Simulation summary

crystal, space group, functional, remark, ε(0), experimental value
zincospiroffite (Zn2Te3O8), -, DFT (PBE), -, 19, "static permittivity 16.2 (polycrystal, microwave measurement)"
ZrO2, "P42/nmc, tetragonal", r²SCAN+rVV10, -, 48, "static permittivity 26 (tetragonal, ceramic, 298 K, at 100 kHz)"
MgFe2O4, "Imma, orthorhombic", PBE+U, -, 17, "MgFe2O4 (Fd-3m): static permittivity 8.53 (ceramic, at 6.6 cm wavelength, sintered 1200 C, slowly cooled)"
double perovskite Sr2YNbO6, -, DFT (PBE), -, 37, "static permittivity 32 (ceramic, microwave frequency)"
dolomite CaMg(CO3)2, -, PBE0, -, 7, "static permittivity 6.8 (dolomite, at GHz frequency)"
orthorhombic LaGaO3, Pnma, HSE06 hybrid DFT, -, 26, static permittivity 26 (orthorhombic perovskite)
BaNd2ZnO5, "I4/mcm, tetragonal", HSEsol, -, 23, "static permittivity 22.6 (ceramic, microwave frequency)"
cubic double perovskite Ba2MgWO6, -, r²SCAN0, -, 20, "static permittivity 20 (perovskite, ceramic, microwave frequency)"
zinc-blende ZnSe, F-43m, DFT-LDA, -, 10, static permittivity 9.2 (300 K)
RbCoF3, Pm-3m, BLYP, -, 9, static permittivity 6.14 (capacitance at 100 kHz)
X2-Y2SiO5, -, HSE06 hybrid DFT, -, 11, "static permittivity 11.47 (greatest principal value, infrared generalized ellipsometry)"
Ca3Al2Si3O12, Ia-3d, PBE+D3, -, 9, "static permittivity 8.53 (grossular, 298 K)"
LiH, Fm-3m, PBE0, -, 14, static permittivity 12.9 (table mostly at 300 K)
wakefieldite (YVO4), -, r²SCANh, -, 11, "static permittivity 9.9 (polycrystal, microwave dielectric measurement)"
Ca3ZrSi2O9, "P21/c, monoclinic", PBE0, -, 12, "static permittivity 10.6 (ceramic, at microwave frequency)"
ErFeO3 orthoferrite, -, PBE0, -, 26, -
cubic LiI, -, r²SCAN+D3, -, 15, static permittivity 16.85
tetragonal scheelite BiVO4, I41/a, r2SCAN meta-GGA, with the DFT code's ε∞, 68, "BiVO4 (C2/c): static permittivity 68 (ceramic, microwave frequency)"
BaZnP2O7, P-1, r²SCANh, -, 9, -
rocksalt LiCl, -, r²SCANh, -, 12, static permittivity 11.95
wolframite-type MgMoO4, -, B3LYP, -, 15, "MgMoO4 (C2/m): static permittivity 7.07 (ceramic, microwave frequency)"
rocksalt LiBr, "Fm-3m, cubic", HSE06 hybrid DFT, -, 17, static permittivity 13.23 (290 K)
barite-type KClO4, -, DFT (PBEsol), -, 7, "static permittivity 5.9 (298 K, at 2 MHz)"
wolframite-type MnMoO4, -, PBE+D3, D3 may have made this false, 27, "MnMoO4 (C2/m): static permittivity 9.32 (polycrystal, 97% dense, microwave dielectric measurement)"
rock-salt SrSe, Fm-3m, r²SCANh, -, 10, static permittivity 8.5
double perovskite Ba2ZnWO6, -, r²SCAN+rVV10, -, 29, "static permittivity 29.1 (ceramic, at 6.8 GHz, sintered at 1330 C)"
2H-MoSe2, -, r²SCANh, -, 12, "static permittivity 17.8 (2H, in the basal plane, infrared reflectivity)"
rutile MgF2, -, BLYP, -, 6, static permittivity 5.5
beta-Mg2Si, -, revPBE, -, 24, static permittivity 20
carobbiite (KF), -, revPBE, -, 8, static permittivity 5.11 (4.2 K)
lithiophilite (LiMnPO4), -, DFT (PBEsol), -, 10, -
SrGa2S4, Fddd, r²SCAN+D3, -, 9, static permittivity 14 (orthorhombic)